Calculated properties

compound, space group, case, observed, functional, remark, theoretical energy band gap [eV]
marcasite-type osmium diphosphide, -, r2SCAN-optimized structure, "band gap = 1.13 eV (powder, 298 K, diffuse reflectance)", HSE06 with spin-orbit coupling, -, 1.35
tetragonal thallium monoselenide, "I4/mcm, #140", geometry optimized at the r²SCAN+rVV10 level, band gap = 0.74 eV (298 K), CAM-B3LYP, -, 2.85
CdCsSe₃Tb, "Cmcm, #63", -, "band gap = 2.6 eV (single crystal, (001) face)", vdW-DF3-opt2, 4f levels left out, 1.98
KS₄SiYb, "P2₁, #4", r2SCAN-optimized structure, KS4SiYb (monoclinic): band gap = 2.34 eV (single crystal), HSE06, -, 2.02
cubic boron antimonide, -, r2SCAN-optimized structure, -, G₀W₀@r²SCAN, -, 1.32
trigonal antimony triiodide, -, geometry optimized at the r²SCAN+rVV10 level, "band gap = 2.1 eV (single crystal, 295 K, optical absorption)", an optimally tuned hybrid with spin-orbit coupling, -, 2.53
stannite copper cadmium tin selenide, -, -, band gap = 0.96 eV, vdW-DF-cx, -, 0.00
chalcopyrite AgAlS2, I-42d, on the r2SCAN structure, "band gap = 3.19 eV (the energy of the direct band-edge exciton, at 300 K, by thermoreflectance spectroscopy, on a single crystal)", PBEsol with ACBN0's U's, -, 2.74
eulytine-type BGO, -, -, "band gap = 4.1 eV (eulytite, 298 K, approximate value)", r2SCAN, -, 4.15
AgBiP₂S₆, "P-1, #2", -, "band gap = 1.7 eV (powder, 295 K, diffuse reflectance)", BLYP, it relaxed far from the starting structure, 1.28
LiNbO3-type lithium tantalate, -, r2SCAN-optimized structure, "band gap = 4.8 eV (powder, UV-vis diffuse reflectance)", DD-r²SCANH with spin-orbit coupling, -, 6.09
K2EuGeSe5, P21/c, on the r2SCAN+rVV10 structure, band gap = 1.84 eV (monoclinic), PBE0, -, 2.34
chalcopyrite CdSiAs2, I-42d, on the r2SCAN structure, band gap = 1.6 eV, HISS, -, 1.82
La₁₀OSe₁₄, "I4₁/acd, #142", -, -, BLYP, -, 1.65
Ge₃NaP₃, "Pmc2₁, #26", r2SCAN-optimized structure, "band gap = 2.06 eV (powder, diffuse reflectance)", "G₀W₀@r²SCAN, plus r²SCAN's shift by spin-orbit coupling", -, 2.02
B6P, R-3m, -, "band gap = 3.4 eV (rhombohedral, 298 K, indirect)", r²SCANh, -, 3.21
Cd2SnO4, Pbam, -, -, HSEsol, -, 2.10
BaCrO4, Pnma, -, band gap = 2.6 eV, PBE0, -, 5.32
Eu3Sb4S9, Pnma, -, -, PBE0, -, 1.50
Ba3Zr2S7, P42/mnm, -, "band gap = 1.28 eV (single crystal, 295 K, photoluminescence peak)", PBE0, -, 2.28
trirutile-type nickel tantalate, -, at the r2SCAN+U geometry, -, B3LYP, -, 4.67
chalcopyrite cadmium tin phosphide, "I-42d, #122", geometry optimized at the r²SCAN+rVV10 level, band gap = 1.17 eV (chalcopyrite), QSGW, -, 1.32
corundum-type vanadium trioxide, "R-3c, #167", -, "V2O3 (phase not stated): band gap = 0.6 eV (approximate, insulating phase below about 150 K)", B3LYP, -, 2.26
titanium trisulfide (TiS₃), "P2₁/m, #11", -, band gap = 1.3 eV, HSEsol, -, 0.97